Calculated properties

formula & symmetry & system & theory & result & experiment \\
\hline
tetragonal ZrMoN$_2$ & P4/nmm, No. 129 & - & SevenNet-0 (machine-learned potential) & Voigt–Reuss–Hill shear modulus 46.87 GPa; Hill-averaged Young's modulus 132.0 GPa; elastic stiffness constant C$_{11}$ 367.6 GPa; elastic stiffness constant C$_{12}$ 245.5 GPa; elastic stiffness constant C$_{13}$ 155.5 GPa; elastic stiffness constant C$_{33}$ 338.6 GPa & - \\
zinc blende gallium nitride & F$\bar{4}$3m, No. 216 & - & PET-OMAD-S (machine-learned potential) & Voigt–Reuss–Hill shear modulus 99.98 GPa; Hill-averaged Young's modulus 252.9 GPa; elastic stiffness constant C$_{11}$ 260.4 GPa; elastic stiffness constant C$_{12}$ 138.8 GPa; elastic stiffness constant C$_{44}$ 139.5 GPa; highest Γ-point phonon frequency of the simulation cell 656.2 cm^-1 & C11 = 285 GPa (4.7 K, picosecond acoustics); GaN (F-43m): Young's modulus = 293 GPa (film, Berkovich nanoindentation), C12 = 149 GPa (film, 515 nm, 295 K, surface Brillouin scattering), C44 = 157.7 GPa (film, 515 nm, 295 K, surface Brillouin scattering); GaN (P63mc): shear modulus = 118 GPa \\
trigonal Al$_2$GaN$_3$ & P3m1, No. 156 & - & PET-OMAD-S (machine-learned potential) & Voigt–Reuss–Hill shear modulus 109.3 GPa; Hill-averaged Young's modulus 275.2 GPa; elastic stiffness constant C$_{11}$ 367.1 GPa; elastic stiffness constant C$_{12}$ 117.4 GPa; elastic stiffness constant C$_{13}$ 85.75 GPa; elastic stiffness constant C$_{33}$ 399.0 GPa & - \\
trigonal NbTa$_2$CN$_2$ & P3m1, No. 156 & - & PET-OMat-S (machine-learned potential) & Voigt–Reuss–Hill shear modulus 192.0 GPa; Hill-averaged Young's modulus 477.9 GPa; elastic stiffness constant C$_{11}$ 553.4 GPa; elastic stiffness constant C$_{12}$ 162.4 GPa; elastic stiffness constant C$_{13}$ 170.2 GPa; elastic stiffness constant C$_{33}$ 714.4 GPa & - \\
cubic Mg$_3$CaS$_4$ & Pm$\bar{3}$m, No. 221 & - & PET-OMAD-S (machine-learned potential) & Voigt–Reuss–Hill shear modulus 48.87 GPa; Hill-averaged Young's modulus 120.5 GPa; highest Γ-point phonon frequency of the simulation cell 357.3 cm^-1; excess enthalpy over a mechanical mixture of Fm$\bar{3}$m CaS and Fm$\bar{3}$m MgS 55.14 meV atom⁻¹; Voigt-Reuss-Hill Poisson ratio ν$_{VRH}$ 0.233; polycrystalline P-wave velocity 7.252 km s⁻¹ & - \\
fcc technetium & - & - & SevenNet-l3i5 (machine-learned potential) & Voigt–Reuss–Hill shear modulus 53.77 GPa; Hill-averaged Young's modulus 152.1 GPa; elastic stiffness constant C$_{11}$ 350.9 GPa; elastic stiffness constant C$_{12}$ 266.1 GPa; elastic stiffness constant C$_{44}$ 63.02 GPa; Voigt-Reuss-Hill Poisson ratio ν$_{VRH}$ 0.414 & Tc (hcp, P63/mmc): shear modulus = 123 GPa (polycrystal, 298 K), Young's modulus = 318 GPa (polycrystal, 298 K), Poisson's ratio = 0.309 (polycrystal, 298 K) \\
monoclinic ordered Mg$_3$Sb$_{1.5}$As$_{0.5}$ & Cm, No. 8 & - & DFT-PBEsol & Voigt–Reuss–Hill shear modulus 14.50 GPa; Hill-averaged Young's modulus 39.44 GPa; highest Γ-point phonon frequency of the simulation cell 301.9 cm^-1; excess enthalpy over a mechanical mixture of P$\bar{3}$m1 Mg$_3$Sb$_2$ and P$\bar{3}$m1 Mg$_3$As$_2$ 14.49 meV atom⁻¹; Voigt-Reuss-Hill Poisson ratio ν$_{VRH}$ 0.359; polycrystalline P-wave velocity 4.092 km s⁻¹ & - \\
hcp Y & P63/mmc & - & DFT-PBEsol & Voigt–Reuss–Hill shear modulus 27.15 GPa; Hill-averaged Young's modulus 67.14 GPa; elastic stiffness constant C$_{11}$ 76.98 GPa; elastic stiffness constant C$_{12}$ 24.39 GPa; elastic stiffness constant C$_{13}$ 23.67 GPa; elastic stiffness constant C$_{33}$ 85.04 GPa & shear modulus = 25.5 GPa (α), Young's modulus = 66.3 GPa (α), C11 = 75 GPa, C12 = 28.5 GPa (single crystal, 300 K), C13 = 20 GPa (α, single crystal), C33 = 76.9 GPa \\
tetragonal SnPb$_2$S$_3$ & I4/mmm, No. 139 & - & DFT-PBEsol & Voigt–Reuss–Hill shear modulus 32.57 GPa; Hill-averaged Young's modulus 82.67 GPa; elastic stiffness constant C$_{11}$ 101.2 GPa; elastic stiffness constant C$_{12}$ 62.11 GPa; elastic stiffness constant C$_{13}$ 15.36 GPa; elastic stiffness constant C$_{33}$ 149.6 GPa & - \\
ZnSiN2 & R-3m & +1.6% biaxial strain in the (0001) plane & DFT-PBEsol & Voigt–Reuss–Hill shear modulus 115.5 GPa; Hill-averaged Young's modulus 296.1 GPa; E$_{strained}$ − E$_{unstrained}$ 7.646 meV atom⁻¹; avg. in-plane stress (+ = tension) 9.454 GPa; Voigt-Reuss-Hill Poisson ratio ν$_{VRH}$ 0.282 & - \\
ZnO & F-43m & - & DFT-PBEsol & Voigt–Reuss–Hill shear modulus 38.86 GPa; Hill-averaged Young's modulus 107.1 GPa; elastic stiffness constant C$_{11}$ 171.9 GPa; elastic stiffness constant C$_{12}$ 134.4 GPa; elastic stiffness constant C$_{44}$ 63.00 GPa & ZnO (P63mc): Young's modulus = 123.5 GPa (polycrystal, 298 K); ZnO (hexagonal, P63mc): shear modulus = 45 GPa (polycrystal, 293 K) \\
cubic TlLiGe & F$\bar{4}$3m, No. 216 & - & PET-OMAD-S (machine-learned potential) & Voigt–Reuss–Hill shear modulus 21.13 GPa; Hill-averaged Young's modulus 54.25 GPa; elastic stiffness constant C$_{11}$ 63.37 GPa; elastic stiffness constant C$_{12}$ 31.06 GPa; elastic stiffness constant C$_{44}$ 25.28 GPa; Voigt-Reuss-Hill Poisson ratio ν$_{VRH}$ 0.284 & - \\
tetragonal AgAl & P4/mmm, No. 123 & - & PET-OMAD-S (machine-learned potential) & Voigt–Reuss–Hill shear modulus 17.97 GPa; Hill-averaged Young's modulus 50.85 GPa; highest Γ-point phonon frequency of the simulation cell 281.3 cm^-1; mixing enthalpy (reference states: Al and Ag, both in space group Fm$\bar{3}$m) -60.28 meV atom⁻¹; Voigt-Reuss-Hill Poisson ratio ν$_{VRH}$ 0.414; polycrystalline P-wave velocity 4.210 km s⁻¹ & - \\
cubic lead fluoride & Fm$\bar{3}$m, No. 225 & - & DFT-PBEsol & Voigt–Reuss–Hill shear modulus 24.08 GPa; Hill-averaged Young's modulus 65.47 GPa; elastic stiffness constant C$_{11}$ 113.2 GPa; elastic stiffness constant C$_{12}$ 59.66 GPa; elastic stiffness constant C$_{44}$ 22.44 GPa; Voigt-Reuss-Hill Poisson ratio ν$_{VRH}$ 0.359 & shear modulus = 22.43 GPa (fluorite, 298 K, Hill average of single-crystal elastic constants, resonance), Young's modulus = 60.6 GPa (β), C11 = 88.8 GPa (cubic, single crystal, 300 K), C12 = 47.2 GPa (fluorite, single crystal), C44 = 24.54 GPa (cubic, single crystal, 300 K), Poisson's ratio = 0.334 (fluorite, 298 K, Hill average of single-crystal elastic constants, resonance) \\
rhombohedral ZnCdSeTe & R3m, No. 160 & - & PET-OMAD-S (machine-learned potential) & Voigt–Reuss–Hill shear modulus 18.08 GPa; Hill-averaged Young's modulus 48.11 GPa; elastic stiffness constant C$_{11}$ 71.53 GPa; elastic stiffness constant C$_{12}$ 32.17 GPa; elastic stiffness constant C$_{13}$ 32.79 GPa; elastic stiffness constant C$_{33}$ 90.69 GPa & - \\
rhombohedral MgSiSe$_3$ & R$\bar{3}$, No. 148 & - & PET-OMAD-S (machine-learned potential) & Voigt–Reuss–Hill shear modulus 31.36 GPa; Hill-averaged Young's modulus 81.43 GPa; elastic stiffness constant C$_{11}$ 122.0 GPa; elastic stiffness constant C$_{12}$ 52.84 GPa; elastic stiffness constant C$_{13}$ 38.89 GPa; elastic stiffness constant C$_{33}$ 104.4 GPa & - \\
zinc blende ZnS & - & - & PET-OMAD-S (machine-learned potential) & Voigt–Reuss–Hill shear modulus 33.45 GPa; Hill-averaged Young's modulus 87.49 GPa; elastic stiffness constant C$_{11}$ 102.6 GPa; elastic stiffness constant C$_{12}$ 62.39 GPa; elastic stiffness constant C$_{44}$ 47.07 GPa; Voigt-Reuss-Hill Poisson ratio ν$_{VRH}$ 0.308 & shear modulus = 31.2 GPa (β), Young's modulus = 75 GPa (zincblende), C11 = 107.9 GPa (cubic, single crystal, 298 K), C12 = 64.6 GPa (cubic), C44 = 46.13 GPa (cubic, single crystal, 298 K, constant E), Poisson's ratio = 0.318 (isotropic average of measured elastic constants) \\
LiNbO2 & P63/mmc & - & DFT-PBEsol & Voigt–Reuss–Hill shear modulus 110.0 GPa; Hill-averaged Young's modulus 270.2 GPa; elastic stiffness constant C$_{11}$ 446.0 GPa; elastic stiffness constant C$_{12}$ 119.6 GPa; elastic stiffness constant C$_{13}$ 45.23 GPa & - \\
B1 silver bromide & - & - & DFT-PBEsol & Voigt–Reuss–Hill shear modulus 10.47 GPa; Hill-averaged Young's modulus 29.46 GPa; elastic stiffness constant C$_{11}$ 78.06 GPa; elastic stiffness constant C$_{12}$ 39.72 GPa; elastic stiffness constant C$_{44}$ 6.82 GPa; Voigt-Reuss-Hill Poisson ratio ν$_{VRH}$ 0.406 & shear modulus = 8.78 GPa (rock salt, single crystal, 300 K, Hill average of measured single-crystal constants, ultrasonic pulse), Young's modulus = 25.3 GPa, C11 = 56.3 GPa (rock-salt, single crystal, 300 K), C12 = 33 GPa (rock-salt, single crystal, 300 K), C44 = 7.2 GPa (rock-salt, single crystal, 300 K), Poisson's ratio = 0.399 \\
rhombohedral InNaSe$_2$ & R$\bar{3}$m, No. 166 & - & DFT-PBEsol & Voigt–Reuss–Hill shear modulus 25.18 GPa; Hill-averaged Young's modulus 62.96 GPa; elastic stiffness constant C$_{11}$ 88.18 GPa; elastic stiffness constant C$_{12}$ 29.76 GPa; elastic stiffness constant C$_{13}$ 22.24 GPa & - \\
tetragonal GaBAs$_2$ & P$\bar{4}$m2, No. 115 & - & DFT-PBEsol & Voigt–Reuss–Hill shear modulus 67.06 GPa; Hill-averaged Young's modulus 163.3 GPa; highest Γ-point phonon frequency of the simulation cell 607.0 cm^-1; Voigt-Reuss-Hill Poisson ratio ν$_{VRH}$ 0.217; polycrystalline P-wave velocity 5.884 km s⁻¹; polycrystalline shear wave velocity 3.536 km s⁻¹ & - \\
CaCN2 & R-3m & - & BLYP & Voigt–Reuss–Hill shear modulus 23.01 GPa; Hill-averaged Young's modulus 62.11 GPa; elastic stiffness constant C$_{11}$ 98.26 GPa; elastic stiffness constant C$_{12}$ 33.43 GPa; elastic stiffness constant C$_{13}$ 49.24 GPa & - \\
face-centered cubic palladium & - & - & SevenNet-l3i5 (machine-learned potential) & Voigt–Reuss–Hill shear modulus 53.12 GPa; Hill-averaged Young's modulus 144.0 GPa; elastic stiffness constant C$_{11}$ 204.0 GPa; elastic stiffness constant C$_{12}$ 147.3 GPa; elastic stiffness constant C$_{44}$ 80.80 GPa; Voigt-Reuss-Hill Poisson ratio ν$_{VRH}$ 0.355 & shear modulus = 48 GPa (polycrystal, 298 K), Young's modulus = 123 GPa (polycrystal, 293 K), C11 = 227.1 GPa (fcc, 298 K), C12 = 176.1 GPa (fcc, 0 K), C44 = 71.7 GPa (at room temperature, on a single crystal), Poisson's ratio = 0.393 (polycrystal, static optical interferometry) \\
rock salt rubidium iodide & - & - & rSCAN & Voigt–Reuss–Hill shear modulus 5.55 GPa; Hill-averaged Young's modulus 14.17 GPa; elastic stiffness constant C$_{11}$ 26.82 GPa; elastic stiffness constant C$_{12}$ 2.52 GPa; elastic stiffness constant C$_{44}$ 3.08 GPa & shear modulus = 5.02 GPa (rock salt, 300 K, Hill average of measured single-crystal constants, ultrasonic pulse), Young's modulus = 13 GPa (polycrystal, 298 K), C11 = 25.6 GPa (single crystal, 298 K, adiabatic), C12 = 3.776 GPa (300 K), C44 = 2.81 GPa (rock salt, single crystal) \\